DFT results

With BEEF-vdW, we obtain for Ga₂Ir₄VMg [P4/mmm, tetragonal] an electronic density of states near the Fermi level (within about 0.2 eV) of 0.757 states/eV per atom, a spin polarization near EF of 73.65 %, a largest atomic spin magnetic moment of 0.981 μB, a MAE (positive for easy axis) of 0.374 meV/atom, a magnetocrystalline anisotropy energy per unit volume (positive values favor an easy axis) of 4.154 MJ/m³ and an atomic orbital magnetic moment (most magnetic element) of 0.000 μB. Calculations on Co3CuIn4 [P3m1] with LDA yield an electronic density of states near the Fermi level (within about 0.2 eV) of 1.203 states/eV per atom, a spin polarization near EF of -66.57 % and a largest atomic spin magnetic moment of 1.654 μB. With HSE06, we obtain for Sc₂Se₃ [Fddd, orthorhombic] (+1% biaxial strain in the (001) plane) a theoretical minimum direct band gap of 1.505 eV, an energy relative to the unstrained structure of 1.476 meV/atom and an average in-plane stress (tensile positive) of 1.038 GPa. Experimentally, unstrained Sc2Se3 (Fddd) has a band gap of 2.13 eV. Calculations on MoGd₂O₆ [I4̄2m, tetragonal] (at 8 GPa) with r2SCAN yield a largest atomic spin magnetic moment of 6.748 μB. Calculations on CoNi4Fe3 [I4/mmm] (on the lattice of CoPt4Fe3) with PBEsol (remark: doubtful) yield a theoretical VBM–CBM gap of 0.0 eV. With HSE06, we obtain for Pd2SbTe3 [P-3m1] an electronic density of states near the Fermi level (within about 0.4 eV) of 0.384 states/eV per atom. Calculations on 4H-GaSe (+2.4% uniaxial strain along [1-100]) with PET-OMAD-S+D3(BJ) (machine-learned potential) yield an average volume per atom of 23 Å³ per atom. In experiments on unstrained GaSe (P63mc), the volume is 24.41 Å³/atom (diffraction). With PET-MAD-S 1.6+D3(BJ) (machine-learned potential), we obtain for AgCaTeI [R3̄m, rhombohedral] a formation enthalpy of -1.3 eV per atom. With HSE06, we obtain for AlCdMg₆ [P4/mmm, tetragonal] an electronic density of states near the Fermi level (within about 0.2 eV) of 0.353 states/eV per atom. Calculations on LiAgBaSe₂ [Cmme, orthorhombic] with PBEsol yield a Hill shear modulus of 20.18 GPa, a polycrystalline Young's modulus (Hill) of 52.70 GPa, a Voigt-Reuss-Hill Poisson ratio ν_VRH of 0.306, a polycrystalline longitudinal elastic wave velocity vl of 3.562 km s⁻¹ and a S-wave velocity of the polycrystalline material of 1.883 km s⁻¹. Calculations on Rb₂GeClBr₃ [Immm, orthorhombic] (on the lattice of Cs2GeClBr3) with r2SCAN (remark: doubtful) yield a 589 nm reflectivity of 17.31 % and an optical constant k at λ = 589 nm of 0.592. Calculations on NbTe₂ [P6̄m2, hexagonal] (-2% uniaxial strain along [1-100]) with r2SCAN+D3(BJ) yield an average transverse strain of 0.486 %. With PBEsol, we obtain for SnCu3O4 [Pc] an average volume per atom of 12 Å³ per atom. With r2SCAN+rVV10, we obtain for ordered GeS₀.₅Se₀.₅ [Pmc2₁, orthorhombic] (remark: doubtful) an electron effective mass m* of 0.26 mₑ. Calculations on D024 Pt₃Ti [P6₃/mmc, hexagonal] (+1% biaxial strain in the (10-10) plane) with r2SCAN yield an electronic density of states near the Fermi level (within about 0.4 eV) of 0.511 states/eV per atom, an energy relative to the unstrained structure of 4.133 meV/atom and an average in-plane stress (tensile positive) of 4.338 GPa. With r2SCAN+D3(BJ), we obtain for Hf5C4O [R-3m] a formation enthalpy of -1.5 eV per atom. With PBEsol, we obtain for ZnCuBaGe₂ [I4̄m2, tetragonal] a compression modulus of 69 GPa. With PET-OMat-S (machine-learned potential), we obtain for Ni₅Pt₆Co [Immm, orthorhombic] an average volume per atom of 13 Å³ per atom. With HSE06+D3, we obtain for β-InSe (at 2 GPa) a theoretical VBM–CBM gap of 1.3 eV. Measurements on InSe (P63/mmc) at ambient pressure find a band gap of 1.34 eV (12 K, photoluminescence). With r2SCAN, we obtain for YCaB₂S₆ [R3̄, rhombohedral] (at 1.5 GPa) an average volume per atom of 22 Å³ per atom. With HSE06+D3, we obtain for LiH₃O₂ [C2/m, monoclinic] (-1.5% biaxial strain in the (001) plane) a theoretical minimum direct band gap of 7.100 eV, a direction-averaged hole mass mh (harmonic mean) of 3.113 mₑ, an energy relative to the unstrained structure of 0.844 meV/atom and an average in-plane stress (tensile positive) of -0.935 GPa. Calculations on Sr2LaInTe4 [P2/m] with r2SCAN yield an average volume per atom of 37 Å³ per atom. With GFN1-xTB (tight binding), we obtain for ordered GaP₀.₅As₀.₃₇₅Sb₀.₁₂₅ [P3m1, trigonal] an elastic stiffness constant C44 of 25.28 GPa, a Voigt-Reuss-Hill Poisson ratio ν_VRH of 0.314, an empirically predicted hardness HV of 4.021 GPa, a polycrystalline longitudinal elastic wave velocity vl of 4.679 km s⁻¹, a S-wave velocity of the polycrystalline material of 2.436 km s⁻¹ and a Debye temperature from elastic constants of 282.2 K. Calculations on Al₅Rh₂Mo [Cm, monoclinic] with r2SCAN yield a calculated density of 6.265 g/cm³, an average nearest-neighbour interatomic distance of 2.542 Å, an a-axis length of 18.08 Å, a lattice constant b of 2.923 Å, a unit-cell parameter c of 4.387 Å and a lattice parameter β (conventional cell) of 93.42 degrees.